Crystal & Space group & Case & Method & Result & lab value \\
\hline
HfSF$_2$ & P4/mmm & - & DFT-r2SCAN & a 4.133 Å; lattice constant c 4.836 Å; D$_{calc}$ 4.995 g/cm³; mean distance to the closest neighbouring atom 2.155 Å & - \\
Mg$_3$Zn$_4$S$_3$Se$_4$ & Imm2 & ε$_{biax}$ = -3% in the (001) plane & DFT-PBEsol & a 3.867 Å; lattice parameter b 3.868 Å; lattice constant c 41.05 Å; D$_{calc}$ 4.038 g/cm³; mean distance to the closest neighbouring atom 2.400 Å; shortest bond length from Mg to its first coordination sphere 2.430 Å & - \\
La$_3$Si$_2$F & P-4m2 & - & DFT-PBEsol & a 4.167 Å; lattice constant c 9.110 Å; D$_{calc}$ 5.163 g/cm³; mean distance to the closest neighbouring atom 2.738 Å & - \\
SnZr$_2$CGe$_2$ & I-4m2 & ε$_{biax}$ = -1.5% in the (001) plane & DFT-r2SCAN & a 3.967 Å; lattice constant c 17.92 Å; D$_{calc}$ 5.401 g/cm³; mean distance to the closest neighbouring atom 2.401 Å; shortest bond length from Ge to its first coordination sphere 2.606 Å; longest Ge bond length in the first coordination shell 2.710 Å & - \\
silicon dioxide & Ima2 & uniaxial strain ε = +1% along [100] & DFT-PBEsol & a 9.961 Å; lattice parameter b 8.550 Å; lattice constant c 5.137 Å; D$_{calc}$ 1.825 g/cm³; mean distance to the closest neighbouring atom 1.616 Å; shortest bond length from O to its first coordination sphere 1.610 Å & unstrained SiO2 (phase not stated): density 2.65 g/cm³ (crystalline) \\
MoSSe & Cm & - & PBE+D3(BJ) & a 25.49 Å; lattice parameter b 3.212 Å; lattice constant c 5.559 Å; D$_{calc}$ 6.189 g/cm³; mean distance to the closest neighbouring atom 2.441 Å; angle β between the conventional lattice vectors a and c 102.5 deg & - \\
Mg2CrMnF10 & P21/c & - & PBE+U & a 7.674 Å; lattice parameter b 6.116 Å; lattice constant c 8.530 Å; angle β between the conventional lattice vectors a and c 116.3 deg & - \\
Ga3PAs2 & Cm & - & DFT-PBEsol & a 20.52 Å; lattice parameter b 3.950 Å; lattice constant c 6.838 Å; D$_{calc}$ 4.955 g/cm³; mean distance to the closest neighbouring atom 2.400 Å & - \\
CuPt-type In$_{0.5}$Al$_{0.5}$P & - & ε$_{biax}$ = -3% in the (0001) plane & DFT-PBE & a 3.928 Å; lattice constant c 20.22 Å; D$_{calc}$ 3.756 g/cm³; mean distance to the closest neighbouring atom 2.404 Å; shortest bond length from P to its first coordination sphere 2.364 Å; longest P bond length in the first coordination shell 2.570 Å & - \\
CaCd$_2$P$_2$ & P-3m1 & 3 GPa & DFT-PBEsol & a 4.201 Å; lattice constant c 6.797 Å; D$_{calc}$ 5.224 g/cm³; mean distance to the closest neighbouring atom 2.640 Å; shortest bond length from Cd to its first coordination sphere 2.574 Å; longest Cd bond length in the first coordination shell 3.070 Å & CaCd2P2 (CaAl2Si2 type, P-3m1) at ambient pressure: density 4.87 g/cm³ (X-ray density, X-ray diffraction); CaCd2P2 (P-3m1) at ambient pressure: a = 4.277, c = 7.031 Å (diffraction) \\
TiMo3Co8 & P-4m2 & +2% biaxial strain in the (001) plane & DFT-PBEsol & a 4.716 Å; lattice constant c 6.414 Å; D$_{calc}$ 9.396 g/cm³; mean distance to the closest neighbouring atom 2.419 Å; shortest bond length from Co to its first coordination sphere 2.303 Å; longest Co bond length in the first coordination shell 2.361 Å & - \\
Li$_2$TaNbO$_6$ & R3 & ordered, space group R3, 25% unlike pairs & DFT-PBE & a 5.250 Å; lattice constant c 14.45 Å; D$_{calc}$ 5.542 g/cm³; mean distance to the closest neighbouring atom 1.960 Å & - \\
ReSTe & P-6m2 & 4 GPa & PBE+D3(BJ) & a 3.250 Å; lattice constant c 12.34 Å; D$_{calc}$ 10.17 g/cm³; mean distance to the closest neighbouring atom 2.544 Å; shortest bond length from Re to its first coordination sphere 2.390 Å; longest Re bond length in the first coordination shell 2.699 Å & - \\
ScMn$_2$Sb$_2$ & P-3m1 & - & DFT-PBEsol & a 4.260 Å; lattice constant c 6.699 Å; D$_{calc}$ 6.283 g/cm³; mean distance to the closest neighbouring atom 2.654 Å; shortest bond length from Sc to its first coordination sphere 2.936 Å; longest Sc bond length in the first coordination shell 2.936 Å & - \\
HfTaC$_2$ & P-4m2 & - & DFT-PBEsol & a 3.446 Å; lattice constant c 4.914 Å; D$_{calc}$ 10.91 g/cm³; mean distance to the closest neighbouring atom 2.096 Å; shortest bond length from Ta to its first coordination sphere 2.074 Å; longest Ta bond length in the first coordination shell 2.074 Å & Ta0.5Hf0.5C (alloy, rock salt, Fm-3m): density 13.6 g/cm³ (X-ray diffraction) \\
Sc2InGaO6 & R3 & -1.5% uniaxial strain along [11-20] & DFT-PBE & a 5.335 Å; lattice constant c 14.44 Å; D$_{calc}$ 5.240 g/cm³; mean distance to the closest neighbouring atom 2.030 Å; shortest bond length from In to its first coordination sphere 2.138 Å; longest In bond length in the first coordination shell 2.310 Å & - \\
SnPtSe4 & C2/m & +1.2% biaxial strain in the (100) plane & PBE+D3(BJ) & a 12.58 Å; lattice parameter b 3.856 Å; lattice constant c 6.657 Å; D$_{calc}$ 7.611 g/cm³; mean distance to the closest neighbouring atom 2.570 Å; shortest bond length from Se to its first coordination sphere 2.525 Å & - \\
V2STe2 & P-6m2 & spins ferromagnetic & DFT-PBEsol & a 3.760 Å; lattice constant c 8.696 Å; D$_{calc}$ 6.069 g/cm³; mean distance to the closest neighbouring atom 2.489 Å & - \\
Ni$_3$CdN & Pm-3m & - & DFT-PBE & a 3.861 Å; D$_{calc}$ 8.728 g/cm³; mean distance to the closest neighbouring atom 2.090 Å & a = 3.852 Å (powder) \\
GeSiO4 & Cmmm & at 6 GPa & DFT-PBE & a 6.068 Å; lattice parameter b 6.136 Å; lattice constant c 2.789 Å; D$_{calc}$ 5.268 g/cm³; mean distance to the closest neighbouring atom 1.810 Å; mean distance between the germanium site and the 6 closest atoms 1.885 Å & - \\
NbWIr$_6$ & P-6m2 & - & DFT-PBEsol & a 5.502 Å; lattice constant c 4.402 Å; D$_{calc}$ 20.58 g/cm³; mean distance to the closest neighbouring atom 2.710 Å; shortest bond length from Ir to its first coordination sphere 2.705 Å; longest Ir bond length in the first coordination shell 2.797 Å & - \\
ordered NiGe$_{0.5}$Si$_{0.5}$ & P2$_1$/m & - & DFT-PBE & a 5.292 Å; lattice parameter b 3.405 Å; lattice constant c 5.765 Å; D$_{calc}$ 6.973 g/cm³; mean distance to the closest neighbouring atom 2.316 Å; angle β between the conventional lattice vectors a and c 90.06 deg & - \\
Hf$_2$TiMoSi$_4$ & Pmmm & 4 GPa & DFT-r2SCAN & a 3.652 Å; lattice parameter b 4.500 Å; lattice constant c 7.484 Å; D$_{calc}$ 8.279 g/cm³; mean distance to the closest neighbouring atom 2.582 Å; shortest bond length from Mo to its first coordination sphere 2.560 Å & - \\
CrI2 & - & sheet & DFT-PBE & a 3.946 Å; lattice parameter b 7.855 Å; mean distance to the closest neighbouring atom 2.744 Å; thickness between the outermost atoms 3.264 Å & - \\